Calculated properties

Task: estimate the r²SCAN+rVV10 result for hexagonal NbSeS [P6_3mc].
Answer: cell volume per atom 20.9 A^3/atom

As measured, AgO (C2/c) has a volume of 13.31 Å³/atom (diffraction).
Task: estimate the PBE result for monoclinic silver(II) oxide [C2/m].
Answer: cell volume per atom 14.4 A^3/atom

Q: What does r²SCAN+U give for tetragonal CuCoF6 [I4/m]?
A: The cell volume per atom is 12.7 A^3/atom.

Q: What does r²SCAN give for Y2Tc3Os [R-3m]?
A: The cell volume per atom is 18.2 A^3/atom.